First-principles data

We ran DFT-PBE on B2 AuY (110) in Pm-3m, no. 221 and found that its specific surface energy is 0.96 J m⁻².

When Cr3Si-type AlMo3 is calculated with DFT-PBE, the magnetic moment is 0.00 Bohr magnetons per atom.

We ran DFT-PBE on CsOs4P3 in P4/mmm and found that its average volume per atom is 20.1 Å³/atom.

Experimentally, B2CCe (R-3m) has a volume of 11.85 Å³/atom (diffraction). We ran r2SCAN+rVV10 on B2CCe in R-3m, no. 166 and found that its average volume per atom is 11.8 Å³/atom.

When F2I2Th in R-3m, no. 166 is calculated with hybrid DFT (HSE06), the calculated energy band gap is 3.68 eV.

We ran DFT (r2SCAN) on Si(001) + 1 Ge + 4 O + 1 H − 1 Si (structure 237750) and found that its E − E_initial is -5.90 eV.

We ran DFT (r2SCAN) on ZrPd5Ga2 in I4/mmm and found that its mass per unit volume is 10.41 g/cc, its energy relative to the most stable decomposition products is 24 meV/atom, its cohesion energy is 4.71 eV atom⁻¹ and its total density of states (TDOS) at EF is 0.31 per eV per atom.

When InLaS2 in R-3m, no. 166 is calculated with r2SCAN+rVV10, the mass per unit volume is 4.62 g/cc, the energy relative to the most stable decomposition products is 144 meV/atom and the cohesion energy is 4.86 eV atom⁻¹.

We ran HSE (33% exact exchange) defect energies in mass action on ZnTe:As ([As] = 10^17.8 cm⁻³, growth temperature 1000 °C, anion share 0.2) (remark: in holes, at the solubility limit) and found that its log10 of the doping limit in cm⁻³ is 19.75.

When Nb3Os in Fm-3m, no. 225 is calculated with DFT (r2SCAN), the E_form is -0.29 eV atom⁻¹.

As measured, NiAs2 (Pnnm) has a density of 7.1 g/cm³ (rammelsbergite, specific gravity). When rammelsbergite (NiAs2) in Pnnm is calculated with DFT-PBE, the mass per unit volume is 6.92 g/cc, the energy relative to the most stable decomposition products is -36 meV/atom, the cohesion energy is 3.82 eV atom⁻¹ and the total density of states (TDOS) at EF is 0.46 per eV per atom.

We ran r2SCAN+rVV10 on CsCl-type PdZr and found that its mass per unit volume is 8.92 g/cc, its energy relative to the most stable decomposition products is 100 meV/atom, its cohesion energy is 5.79 eV atom⁻¹ and its total density of states (TDOS) at EF is 1.08 per eV per atom.

When (111)-oriented germanium strained by −1% and fully capped with CH3 and CCH groups in a 2:1 ratio is calculated with DFT-PBEsol, the grafting energy (ΔE_graft) is 0.287 eV per site.

We ran DFT (r2SCAN) on tungstia (WO3) in P6mm, no. 183 and found that its magnetic moment is 0.00 Bohr magnetons per atom.

When AsNiSi3 in P-3m1, no. 164 is calculated with DFT (r2SCAN), the average volume per atom is 17.5 Å³/atom.

When Ca2H6Mg in I4/mmm, no. 139 is calculated with DFT-PBEsol, the E_form is -0.44 eV atom⁻¹.